We ran HSE06 on PON in I-4m2, #119 and found that its theoretical energy band gap is 6.73 eV.
We ran r2SCAN on LaMn2Be2 in I4/mmm and found that its volume is 17.2 Å³/atom.
When Hf5TaSn2B in Amm2, #38 is calculated with r2SCAN, the calculated density is 12.55 g cm⁻³, the signed distance to the hull of all other phases (positive above) is 30 meV/atom, the cohesive energy (E_coh) is 6.26 eV per atom and the electronic DOS g(E_F) is 0.29 per eV per atom.
When CaZr2N2 in R-3m, #166 is calculated with r2SCAN, the maximum on-site magnetic moment is 0.10 μ_B, the μ_0M_s is 0.12 T, the abs((N_↑ − N_↓)/(N_↑ + N_↓)) at E_F is 21 % and the energy advantage of parallel spin alignment over the best alternative arrangement is 10 meV per magnetic atom.
When AcCuSn in P63/mmc is calculated with r2SCAN, the bulk modulus B_0 is 66 GPa.
In experiments on Rb2SeCl6 (Fm-3m), the density is 3.07 g/cm³ (cubic I1_1). We ran PBE on Rb2SeCl6 in Fm-3m, #225 and found that its calculated density is 2.79 g cm⁻³, its signed distance to the hull of all other phases (positive above) is -72 meV/atom and its cohesive energy (E_coh) is 2.59 eV per atom.
We ran r2SCANh on Cs2Ti(TeO3)3 in P6_3/m, #176 and found that its volume is 20.7 Å³/atom.
In experiments on PtO2 (phase not stated), the formation enthalpy is -0.464 eV/atom (298 K). We ran r2SCAN on pyrite-type PtO2 and found that its E_f is -0.57 eV per atom.
In experiments on CdGa2Se4 (I-4), the smallest direct gap is 2.32 eV (thiogallate, 300 K, allowed transition, optical). We ran PBE on defect chalcopyrite CdGa2Se4 and found that its theoretical minimum direct energy gap is 1.34 eV.
When MgBe5N4 in P2_1/m, #11 is calculated with PBE, the volume is 7.4 Å³/atom.
We ran r2SCAN on NaCu3CrS4 in P-43m and found that its E_f is -0.64 eV per atom.
We ran r2SCAN on YTi2O4 in Cmcm, #63 and found that its volume is 11.0 Å³/atom.
When PbSn3O8 in Pmn2_1, #31 (gap: HSE06, wavelength: 450, thickness: 500) is calculated with r2SCAN+rVV10, the theoretical Kane energy parameter of the lowest vertical band-to-band transition is 0.00 eV.
When TlCdF3 in Pnma, #62 is calculated with HSE06, the theoretical energy band gap is 3.75 eV.
When Li2BaTiSe4 in Fddd, #70 is calculated with PBE, the magnetic moment per atom is 0.00 μB/atom.
When Rb2VBr4 in I4/mmm, #139 is calculated with r2SCAN+U+rVV10, the maximum on-site magnetic moment is 2.58 μ_B, the μ_0M_s is 0.00 T and the energy advantage of parallel spin alignment over the best alternative arrangement is -27 meV per magnetic atom.
We ran r2SCAN+rVV10 on BaAgCuO4 in Amm2, #38 and found that its elastic shear modulus is 27 GPa and its Young modulus is 71 GPa.
When BaSrF4 in P4/mmm, #123 is calculated with r2SCAN, the volume is 17.9 Å³/atom.
In experiments on KTaO3 (Pm-3m), the smallest direct gap is 4.15 eV (295 K, spectroscopic ellipsometry). When pyrochlore KTaO3 is calculated with HSE06, the theoretical minimum direct energy gap is 5.11 eV.
When CaNiGe in Pnma, #62 is calculated with r2SCAN, the E_f is -0.57 eV per atom.
In the lab, La2GeI2 (P-3m1) shows a volume of 37.29 Å³/atom (diffraction). We ran r2SCAN+rVV10 on La2GeI2 in P-3m1, #164 and found that its volume is 37.7 Å³/atom.
We ran r2SCAN+U on Na3FeF6 in P2_1/c, #14 and found that its calculated density is 3.21 g cm⁻³ and its signed distance to the hull of all other phases (positive above) is -31 meV/atom.
When MgSO3·5H2O in P1, #1 is calculated with r2SCAN, the volume is 8.7 Å³/atom.
We ran r2SCAN on Li4BeB2N4 in P2 and found that its magnetic moment per atom is 0.00 μB/atom.
When ThSn in Cmcm, #63 (without spin polarization) is calculated with r2SCAN, the elastic shear modulus is 32 GPa and the Young modulus is 85 GPa.
We ran r2SCAN on La6Ir2Al in Immm and found that its volume is 30.0 Å³/atom.
When Ti2Te2S in P-3m1, #164 is calculated with rev-vdW-DF2, the calculated density is 5.87 g cm⁻³ and the electronic DOS g(E_F) is 0.274 per eV per atom.
Experiment gives AlF3 (R-3c) a band gap of 11.0 eV (approximate value). When AlF3 in P4_132, #213 is calculated with r2SCAN, the theoretical energy band gap is 8.13 eV.
When NaOsO3 in P-1 is calculated with r2SCAN, the E_f is -1.40 eV per atom.
We ran r2SCAN on NaCo3CrS5 in R-3m and found that its calculated density is 3.80 g cm⁻³, its signed distance to the hull of all other phases (positive above) is 36 meV/atom and its cohesive energy (E_coh) is 4.13 eV per atom.
Experiment gives BaSe (Fm-3m) a band gap of 3.58 eV. When BaSe in Cmcm, #63 is calculated with G0W0 with the Wannier-Mott model (from r2SCAN) (remark: with the Wannier-Mott model standing in for that equation), the theoretical G0W0+BSE optical gap is 3.07 eV.
When NaMn2O3 in C2/m, #12 is calculated with r2SCAN, the magnetic moment per atom is 0.00 μB/atom.